GGA-PBEsol run on SrPdP [P6₃/mmc, #194] finished: bulk modulus = 83 GPa
optB86b-vdW run on Fe2RhAu [C2/m] finished: density of states within about 0.4 eV of the Fermi energy = 0.879 states/eV per atom, degree of spin polarisation around E_F = -40.50 %, maximum atom-resolved spin moment = 2.896 μ_B
TASK run on N [C2/c, #15], +1% strain applied along the [001] axis finished: calculated bandgap = 8.60 eV [expt.: N2 (Pa-3): optical gap 8.5 eV (film, 6 K, VUV absorption)]
PET-OMat-S (machine-learned potential) run on In4P2AsSb [P-4m2] finished: G_H = 24.70 GPa, VRH Young's modulus = 63.19 GPa, single-crystal elastic constant C11 = 85.56 GPa, single-crystal elastic constant C12 = 19.64 GPa, single-crystal elastic constant C13 = 37.53 GPa, single-crystal elastic constant C33 = 68.96 GPa
GGA-PBEsol run on Ba₂SrH₃O₃Br₃ [R3, #146], +2% strain applied along the [112̄0] axis finished: E_strain = 0.909 meV atom⁻¹, uniaxial stress σ (positive in tension) = 0.721 GPa
r2SCAN0 run on CaTi2O4-type MgAl₂O₄ finished: calculated bandgap = 8.78 eV
HSE06 run on BaCuSn₂Ge [I4mm, #107] finished: mean atomic volume = 24.9 Å^3/atom
HSE06 run on HfGaAl [P-6m2] finished: calculated bandgap = 0.00 eV
PET-OMAD-S (machine-learned potential) run on MoPt₅ [P6̄2m, #189] (remark: without LO-TO splitting) finished: ω_max(Γ) = 192 cm⁻¹
HSE06 run on SrSnP [P4/nmm, #129] finished: formation energy per atom = -0.80 eV atom⁻¹
GGA-PBEsol run on NaTlSeS₂ [Cc, #9] finished: mass density = 4.793 g/cm³, mean nearest-neighbour distance = 2.452 angstrom, unit-cell edge length a = 10.21 angstrom, unit-cell edge length b = 7.178 angstrom, c-axis length = 8.580 angstrom, lattice parameter β (conventional cell) = 125.3 °
HISS+SOC run on CaRh2GaSi [I4mm], at 10 GPa finished: mean atomic volume = 16.0 Å^3/atom
GGA-PBEsol run on Ba3Sc2ZrO9 [P-3m1], +4.5% biaxial strain in the (11-20) plane finished: lowest q = 0 optical phonon frequency ν_opt (minus sign if imaginary) = 57.49 cm⁻¹
LDA run on LiO [P6̄m2, #187], +3% shear, axes [0001] and [112̄0] finished: calculated min. direct gap = 2.170 eV [expt.: unstrained LiO (P63/mmc): optical gap 3.0 eV (powder, 295 K, UV/Vis diffuse reflectance)]
PET-MAD-S 1.6+D3(BJ) (machine-learned potential) run on InVO4 [Cmcm], -0.75% biaxial strain in the (100) plane finished: E_strain = 0.612 meV atom⁻¹, mean biaxial stress (tension positive) = -0.954 GPa
LDA run on Cd₆S₂Te₃Se [P1, #1] finished: formation energy per atom = -0.45 eV atom⁻¹
TM run on RhNi₂Ag₃ [P4/mmm, #123], fixed RhNi₂Zn₃ cell finished: density of states within about 0.2 eV of the Fermi energy = 1.158 states/eV per atom, degree of spin polarisation around E_F = -51.30 %, maximum atom-resolved spin moment = 0.565 μ_B
r²SCAN run on Pb₃GeO₈ [R3̄, #148] finished: mean atomic volume = 11.7 Å^3/atom
HSE06 run on CuHg2InSe4 [Cm] finished: calculated bandgap = 0.30 eV
r²SCAN run on Mo₅Al [P2/m, #10] finished: density of states within about 0.4 eV of the Fermi energy = 0.813 states/eV per atom
r2SCAN+D3(BJ)-ATM run on Sr3Ca3SnS8 [R-3m] (remark: without LO-TO splitting) finished: ω_max(Γ) = 279 cm⁻¹
BLYP run on Co₂FeGa [P4/mmm, #123] finished: formation energy per atom = -0.10 eV atom⁻¹ [expt.: Co2FeGa (Fm-3m): formation enthalpy -103 kJ/mol, or -0.267 eV per atom (give or take 0.027, at 298 K, by direct synthesis calorimetry)]
GGA-PBEsol run on Ti₂VSi₂ [P4/mbm, #127], +1% strain applied along the [110] axis (remark: without LO-TO splitting) finished: ω_max(Γ) = 485 cm⁻¹
SCAN+rVV10 run on RuRh₂Zn [Cmmm, #65] (remark: doubtful: it includes the strain energy of another functional's geometry) finished: formation energy per atom = -0.04 eV atom⁻¹